DFT (PBEsol) run on ZrGa3 (I4/mmm, No. 139), (100) slab, 7.8 Å film (remark: doubtful: it includes the strain energy of another functional's geometry) finished: surface energy = 1.71 J/m^2
PBE+D3(BJ) run on ordered In0.75Ga0.25Se0.5S0.5 (P3m1, No. 156), indium-site germanium (next to 1 Ga and 3 S), 8.33% Ge finished: cell parameter a = 3.883 angstrom, c-axis length = 16.19 angstrom, ⟨dNN⟩ (dopant site, 4-fold coordination) = 2.478 angstrom, change in cell volume per atom = -0.247 %
DFT (PBEsol) run on SrHfO3 (Pnma), neutral O vacancy (site 1 of 2), 40-atom cell finished: theoretical largest Eg near the Fermi energy = 2.790 eV, theoretical HOMO-LUMO gap = 0.739 eV; vs measured: SrHfO3 (Pnma): band gap 6.1 eV (film, spectroscopic ellipsometry)
PET-OMat-S (machine-learned potential) run on zinc-blende gallium(III) arsenide, (110) slab, 12.1 Å film finished: surface energy = 0.55 J/m^2; vs measured: surface energy 0.87 J/m² ((110) face, fracture energy, fracture experiments)
DFT (LDA) run on α-MoB2 (P6/mmm), (11-20) surface, 13.6 Å film finished: DOS near EF (about ±0.2 eV) = 0.536 states/eV per atom
vdW-DF-cx run on ordered HfS0.5SeTe0.5 (P3m1, No. 156), sulfur-site arsenic, 1 in 4 finished: DOS near EF (about ±0.4 eV) = 0.210 states/eV per atom
HSE06@PBE run on Ge2N2O (Cmc21), (010) surface, 5.8 Å film finished: theoretical bandgap energy = 2.62 eV
DFT (LDA) run on ScBC (P6_3/mmc, No. 194), (11-20) slab, 8.7 Å film finished: WF = 3.71 eV
MEAM (force field) run on CsCl-type AlPd, (110) slab, 6.5 Å film finished: surface energy = 1.48 J/m^2
DFT (LDA) run on CoNiSi2 (Pmc2_1, No. 26), (010) slab, 11.7 Å film finished: DOS near EF (about ±0.2 eV) = 0.511 states/eV per atom
WC run on SnS (tin(II) sulfide) (Pnma, No. 62), (110) slab, 7.5 Å film finished: surface energy = 0.43 J/m^2
DFT (PBEsol) run on In4AlAs5 (R3m), Si substituting for As (site 3 of 5), 20% Si finished: cell parameter a = 4.213 angstrom, c-axis length = 52.49 angstrom, ⟨dNN⟩ (dopant site, 4-fold coordination) = 2.603 angstrom, change in cell volume per atom = -0.867 %
DFT (r2SCAN) run on SnPbSeTe (P4/nmm, No. 129), (100) slab, 6.6 Å film finished: average distance from each atom to its closest neighbor = 2.808 angstrom, film thickness (nucleus to nucleus) = 4.383 angstrom, shortest interatomic distance = 2.534 angstrom
PET-OMAD-S (machine-learned potential) run on Ag2CuSn (P2_1/m, No. 11), (010) slab, 9.1 Å film finished: surface energy = 0.85 J/m^2
PBE+D3(BJ) run on HfVSe4 (C2/m, No. 12), two-dimensional structure, 1 layer finished: energy of cleavage = 0.50 J/m^2
DFT (r2SCAN) run on ordered W0.5Mo0.5O3 (Pm, No. 6) (remark: doubtful: it includes the strain energy of another functional's geometry) finished: E_f = -2.12 eV atom⁻¹
PBEsol+SOC run on rhombohedral Bi (R-3m), (0001) surface, 3.9 Å film (remark: doubtful: it includes the strain energy of another functional's geometry) finished: surface energy = 0.23 J/m^2; vs measured: Bi (phase not stated): mean surface energy 0.55 J/m² (523 K, approximate value)
DFT (r2SCAN) run on hexagonal zinc metatitanate, (0001) slab, 13.8 Å film (remark: doubtful: it includes the strain energy of another functional's geometry) finished: surface energy = 0.75 J/m^2
DFT (PBE) run on ordered PbS0.75Se0.25 (Cmmm, No. 65), under +1.5% of biaxial strain in the (001) plane ({110} on the underlying cubic axes) finished: theoretical largest Eg near the Fermi energy = 0.355 eV, theoretical HOMO-LUMO gap = 0.355 eV
DFT (r2SCAN) run on ordered Mg0.5Cd0.5Se (P6_3mc, No. 186), selenium-site bromine (next to 1 Cd and 3 Mg), 25% Br (remark: doubtful) finished: net spin magnetization integrated over the cell = 0.029 μB, largest atomic spin magnetic moment = 0.003 μB
SevenNet-l3i5 (machine-learned potential) run on CsCl-type BeNi, (110) slab, 11.0 Å film finished: surface energy = 2.21 J/m^2
DFT (PBEsol) run on WRu3O8 (Pmmm, No. 47) finished: DOS near EF (about ±0.4 eV) = 0.732 states/eV per atom
DFT (LDA) run on Al2Cu (Immm), Sn substituting for Al, 1 in 18 (remark: doubtful: it includes the strain energy of another functional's geometry) finished: substitutional energy = 1.04 eV
DFT (PBEsol) run on AlB3P4 (P-43m, No. 215) finished: GH = 101.8 GPa, aggregate Young's modulus Y (VRH) = 244.5 GPa, single-crystal elastic constant C11 = 244.8 GPa, single-crystal elastic constant C12 = 81.87 GPa, single-crystal elastic constant C44 = 118.2 GPa
PBE0@PBE run on Rb3AuO2 (R-3c, No. 167) finished: theoretical largest Eg near the Fermi energy = 4.099 eV, theoretical HOMO-LUMO gap = 4.099 eV
DFT (PBEsol) run on La2Pd4CdPb (P-3m1, No. 164), (10-10) slab, 4.0 Å film finished: DOS near EF (about ±0.2 eV) = 0.753 states/eV per atom
DFT (PBEsol) run on half-Heusler LuNiSb (F-43m), (110) surface, 4.4 Å film finished: electron affinity (EA) = 3.41 eV
DFT (PBE) run on FeGa3 (iron trigallide) (P4_2/mnm, No. 136), (001) slab, 16.4 Å film (remark: doubtful) finished: WF = 4.45 eV
DFT (PBE) run on NbMoAs2 (P-3m1), Sn substituting for As (site 2 of 2), 1 in 16 finished: DOS near EF (about ±0.4 eV) = 0.488 states/eV per atom
r2SCAN+rVV10 run on CdCl2 (R-3m), sheet, 2 layers finished: theoretical smallest direct gap = 4.417 eV; vs measured: bulk CdCl2 (R-3m): band gap 6.4 eV (single crystal, near-normal-incidence reflectance)
DFT (r2SCAN) run on ReRuB4 (P-6m2, No. 187), neutral vacancy on the boron sublattice (site 2 of 2), 24-atom cell finished: DOS near EF (about ±0.4 eV) = 0.259 states/eV per atom
DFT (PBEsol) run on ScTaC2 (R-3m, No. 166), (11-20) slab, 7.9 Å film finished: average distance from each atom to its closest neighbor = 2.155 angstrom, film thickness (nucleus to nucleus) = 6.333 angstrom, shortest interatomic distance = 2.058 angstrom